PtInF6 in C2/m by r2SCAN+D3(BJ) -> cell volume per atom 14.0 Å3/atom
monoclinic Mg2GeSi2O8 in C2/m by r2SCAN -> cell volume per atom 10.4 Å3/atom
Ba3AsClBr2 in P4/mmm by r2SCAN -> cell volume per atom 40.4 Å3/atom
TiCo3 in I4/mmm by PET-OMat-S (machine-learned potential) -> cell volume per atom 11.6 Å3/atom; vs experiment: TiCo3 (Pm-3m): volume = 11.80 Å³/atom (diffraction)
trigonal Pt2NiTe6 in P-31m by r2SCAN -> cell volume per atom 25.0 Å3/atom
monoclinic TiPSe4 in P2/m by r2SCAN+D3(BJ) -> cell volume per atom 21.9 Å3/atom
monoclinic YMo2W2Cu3O12 in C2/m by r2SCAN -> cell volume per atom 11.0 Å3/atom
Ru5Ir in P-62m by r2SCAN -> cell volume per atom 13.6 Å3/atom
monoclinic FePt2Au3 in Cm by r2SCAN -> cell volume per atom 16.0 Å3/atom
triclinic ZnCd3Ga2N2O4 in P1 by HSE06 -> cell volume per atom 13.8 Å3/atom
monoclinic K3Sb2 in C2/c by PBEsol -> cell volume per atom 37.9 Å3/atom
monoclinic AlGa3O4 in C2 by PBEsol -> cell volume per atom 13.3 Å3/atom
orthorhombic TiPt5Au3 in Imm2 by PBEsol -> cell volume per atom 15.6 Å3/atom
orthorhombic Ag2HgSnSe4 in Pmn2_1 by SevenNet-0 (machine-learned potential) -> cell volume per atom 29.2 Å3/atom; vs experiment: volume = 27.13 Å³/atom (diffraction)
NaFeGe2O6 in C2/c by PBEsol (remark: not the ground state) -> cell volume per atom 11.9 Å3/atom
orthorhombic Rb2CuCl2Br2 in Cmce by PET-OMat-S (machine-learned potential) -> cell volume per atom 32.1 Å3/atom; vs experiment: volume = 30.52 Å³/atom (diffraction)
rhombohedral ZrSHBr in R3m by r2SCAN+D3(BJ)-ATM -> cell volume per atom 18.1 Å3/atom
monoclinic Bi3SbS2Se2Te2 in Pm by rev-vdW-DF2 -> cell volume per atom 30.0 Å3/atom
monoclinic Sn2SiTe3S in Cm by HSE06 -> cell volume per atom 36.7 Å3/atom
tetragonal PtAl2In2Ga in P-4m2 by MACE-MPA-0 (machine-learned potential) -> cell volume per atom 20.9 Å3/atom
tetragonal NiPt3Si4Ge4 in P4/mmm by r2SCAN -> cell volume per atom 16.3 Å3/atom
hexagonal Hf4ZnInC2 in P-6m2 by r2SCAN -> cell volume per atom 17.0 Å3/atom
orthorhombic Ti2TaP in Cmcm by MACE-MPA-0 (machine-learned potential) -> cell volume per atom 15.4 Å3/atom
rhombohedral HgZn2S3 in R3m by PBEsol -> cell volume per atom 21.1 Å3/atom